Calculated properties

PBEsol run on GeSnSe4, 2D sheet finished: lattice constant a = 3.686 Å, lattice constant b = 6.395 Å, mean distance to the nearest neighbour = 2.591 Å, height between the outermost atoms = 3.123 Å
SevenNet-0 (machine-learned potential) run on VB [Fm-3m] finished: volume = 9.2 Å³ per atom [experiment: VB (Cmcm): volume 9.43 Å³/atom (diffraction)]
r2SCAN run on K6ZnSe4 [P63mc], ε_biax = -1.5% in the (0001) plane finished: energy relative to the unstrained cell = 1.928 meV/atom, mean in-plane stress, positive in tension = -0.611 GPa
revTPSS run on Sn3As4 [P-43m] finished: volume = 27.5 Å³ per atom
PBEsol run on Al2PAs [R3m] finished: theoretical smallest direct gap = 2.123 eV
PET-OMAD-S (machine-learned potential) run on Sn3C2Ge [P3m1], at a pressure of 8 GPa finished: volume = 17.9 Å³ per atom
PET-OMat-S (machine-learned potential) run on CrMo5N6 [P-3m1] finished: formation energy = -0.50 eV per atom
MACE-MPA-0 (machine-learned potential) run on LaHg2 [P6/mmm] finished: lowest optical phonon at the zone centre (negative if imaginary) = 44.58 cm⁻¹
PET-OMat-S (machine-learned potential) run on FeB-type MnB [Pnma], +2% uniaxial deformation along [100] finished: energy relative to the unstrained cell = 3.105 meV/atom, uniaxial stress, positive in tension = 5.910 GPa
PBEsol run on Sr2AgAuSb2 [P-6m2] (remark: doubtful: it includes the strain energy of another functional's geometry) finished: formation energy = -0.81 eV per atom
PBEsol run on W3MoO12 [Pmm2] (remark: doubtful) finished: mean electron effective mass = 0.23 electron masses
r2SCAN run on Au2Al [P63/mmc] finished: formation energy = -0.24 eV per atom [experiment: Au2Al (phase not stated): formation enthalpy -25 kcal/mol (298 K)]